DFT results

formula  space group  case  method  result  experiment
cubic antiperovskite Ca3NSb  -  -2% isotropic strain within the (111) plane  PET-OMAD-S (machine-learned potential)  lattice thermal conductivity at 300 K, averaged over x, y and z 6.529 W/m·K; phonon thermal conductivity κph in the plane normal to c at 300 K 6.761 W/m·K; lattice thermal conductivity parallel to c (300 K) 6.063 W/m·K; average lattice thermal conductivity of the isotopically pure crystal at 300 K 6.643 W/m·K  -
Be8Se5S3  No. 119  -  GGA-PBEsol  lattice thermal conductivity at 300 K, averaged over x, y and z 60.55 W/m·K; phonon thermal conductivity κph in the plane normal to c at 300 K 61.56 W/m·K; lattice thermal conductivity parallel to c (300 K) 58.52 W/m·K; average lattice thermal conductivity of the isotopically pure crystal at 300 K 80.11 W/m·K  -
LaScO3  No. 187  at 3 gigapascals  PET-OMAD-S (machine-learned potential)  lattice thermal conductivity at 300 K, averaged over x, y and z 8.556 W/m·K; phonon thermal conductivity κph in the plane normal to c at 300 K 5.771 W/m·K; lattice thermal conductivity parallel to c (300 K) 14.13 W/m·K; average lattice thermal conductivity of the isotopically pure crystal at 300 K 8.559 W/m·K  -
NaTlO2  R-3m  -1% biaxial strain in the (0001) plane  PET-MAD-S 1.6 (machine-learned potential)  lattice thermal conductivity at 300 K, averaged over x, y and z 6.174 W/m·K; phonon thermal conductivity κph in the plane normal to c at 300 K 7.141 W/m·K; lattice thermal conductivity parallel to c (300 K) 4.240 W/m·K; average lattice thermal conductivity of the isotopically pure crystal at 300 K 6.182 W/m·K  -
cubic BAs  -  -  PET-MAD-S 1.6 (machine-learned potential)  lattice thermal conductivity at 300 K, averaged over x, y and z 1242 W/m·K; average lattice thermal conductivity of the isotopically pure crystal at 300 K 1424 W/m·K  thermal conductivity = 1200 W/(m K) (300 K)
Sc2InN3  P-3m1  -  PET-MAD-S 1.6 (machine-learned potential)  lattice thermal conductivity at 300 K, averaged over x, y and z 13.74 W/m·K; phonon thermal conductivity κph in the plane normal to c at 300 K 14.54 W/m·K; lattice thermal conductivity parallel to c (300 K) 12.13 W/m·K; average lattice thermal conductivity of the isotopically pure crystal at 300 K 13.76 W/m·K  -
NaCl-type BaS  -  -  GGA-PBEsol  lattice thermal conductivity at 300 K, averaged over x, y and z 7.429 W/m·K; average lattice thermal conductivity of the isotopically pure crystal at 300 K 7.469 W/m·K  -
hexagonal La2O3  P-3m1  at 2.5 GPa  PET-MAD-S 1.6 (machine-learned potential)  lattice thermal conductivity at 300 K, averaged over x, y and z 4.784 W/m·K; phonon thermal conductivity κph in the plane normal to c at 300 K 5.156 W/m·K; lattice thermal conductivity parallel to c (300 K) 4.041 W/m·K; average lattice thermal conductivity of the isotopically pure crystal at 300 K 4.786 W/m·K  -
diamond cubic Si  -  at 6 gigapascals  PET-MAD-S 1.6 (machine-learned potential)  lattice thermal conductivity at 300 K, averaged over x, y and z 170.5 W/m·K; average lattice thermal conductivity of the isotopically pure crystal at 300 K 180.4 W/m·K  Si (Fd-3m): thermal conductivity = 1.45 W/(cm K) (n-type)
InAlP2  No. 156  -  PET-OMAD-S (machine-learned potential)  lattice thermal conductivity at 300 K, averaged over x, y and z 32.85 W/m·K; phonon thermal conductivity κph in the plane normal to c at 300 K 37.16 W/m·K; lattice thermal conductivity parallel to c (300 K) 24.24 W/m·K; average lattice thermal conductivity of the isotopically pure crystal at 300 K 32.95 W/m·K  -
Na2O  No. 225  -  PET-OMAD-S (machine-learned potential)  lattice thermal conductivity at 300 K, averaged over x, y and z 6.725 W/m·K; average lattice thermal conductivity of the isotopically pure crystal at 300 K 6.726 W/m·K  -
C  Fd-3m  -  PET-MAD-S 1.6 (machine-learned potential)  lattice thermal conductivity at 300 K, averaged over x, y and z 2238 W/m·K; average lattice thermal conductivity of the isotopically pure crystal at 300 K 3123 W/m·K  thermal conductivity = 2000 W/(m K) (diamond, 293 K)
MgZnO2  No. 123  -  PET-MAD-S 1.6 (machine-learned potential)  lattice thermal conductivity at 300 K, averaged over x, y and z 17.74 W/m·K; phonon thermal conductivity κph in the plane normal to c at 300 K 19.38 W/m·K; lattice thermal conductivity parallel to c (300 K) 14.45 W/m·K; average lattice thermal conductivity of the isotopically pure crystal at 300 K 18.21 W/m·K  -
zinc-blende GaP  No. 216  -  PET-MAD-S 1.6 (machine-learned potential)  lattice thermal conductivity at 300 K, averaged over x, y and z 95.46 W/m·K; average lattice thermal conductivity of the isotopically pure crystal at 300 K 104.7 W/m·K  thermal conductivity = 77 W/(m K) (zincblende, 298 K)
zinc-blende CdS  No. 216  +2.4% [111] uniaxial strain  GGA-PBEsol  lattice thermal conductivity at 300 K, averaged over x, y and z 15.94 W/m·K; phonon thermal conductivity κph in the plane normal to c at 300 K 15.40 W/m·K; lattice thermal conductivity parallel to c (300 K) 17.03 W/m·K; average lattice thermal conductivity of the isotopically pure crystal at 300 K 16.74 W/m·K  unstrained CdS (P63mc): thermal conductivity = 20 W/(m K) (300 K, approximate); unstrained CdS (greenockite, P63mc): thermal conductivity = 14 W/(m K) (in the basal plane); unstrained CdS (phase not stated): thermal conductivity = 0.2 W/(cm K) (along c, 300 K, lattice part)
AlGa3P4  No. 215  -  PET-OMat-S (machine-learned potential)  lattice thermal conductivity at 300 K, averaged over x, y and z 49.82 W/m·K; average lattice thermal conductivity of the isotopically pure crystal at 300 K 51.31 W/m·K  -